DFT results

Calculations on CsF₆LiSn (P312) with r²SCAN yield an electron effective mass m* of 0.72 m₀.

Calculations on hexagonal FeGe (P6/mmm) with r²SCAN yield a N(E) within ~0.2 eV of E_F of 0.522 states/eV per atom, a spin polarisation in the vicinity of the Fermi level of 2.56 % and a largest local spin magnetic moment μ_spin of 2.376 μ_B. Experimentally, FeGe (P6/mmm) has an ordered moment of 1.67 μB (hexagonal, for Fe, 4.2 K).

Calculations on Ba3CaTa2O9 (P-3m1) (+1.5% shear strain between [1-100] and [11-20]) with HSE06 yield a calculated band gap of 4.81 eV.

Calculations on AuCuI₄RbTl (C2) ([100] axis strained uniaxially by -0.5%) with TASK yield a calculated direct band gap of 3.285 eV.

Calculations on GaN₂SbSc₄ (P6̄m2) with MS-PBEl yield a N(E) within ~0.2 eV of E_F of 0.452 states/eV per atom.

With MACE-MPA-0 (machine-learned potential), we obtain for Ti4ZnInC2 (P-6m2) a bulk modulus B_0 of 135 GPa.

With PET-OMat-S (machine-learned potential), we obtain for LiLuS₂ (I4₁/amd) an E_f of -1.86 eV per atom.

With r2SCAN+D3(BJ)-ATM, we obtain for F₆LiV (Fm3̄m) (remark: without LO-TO splitting) a highest optical phonon frequency at Γ of 700 cm-1.

With PBEsol, we obtain for MgNOSc (P4/mmm) (pressurized to 10 GPa) (remark: without LO-TO splitting) a highest optical phonon frequency at Γ of 575 cm-1.

Calculations on BaCa2As2 (P-3m1) with r²SCAN yield a volume per atom of 33.0 Å^3/atom.

Calculations on K2ThSb2 (P-3m1) with PBEsol yield a lowest optical-branch frequency at the BZ center (negative for an imaginary mode) of 83.23 cm-1.

With HSE06, we obtain for perovskite GdO₃Sc (remark: without LO-TO splitting) a highest optical phonon frequency at Γ of 669 cm-1. Measurements on it find a highest zone-centre phonon of 669 cm⁻¹ (single crystal, polarized Raman scattering at room temperature).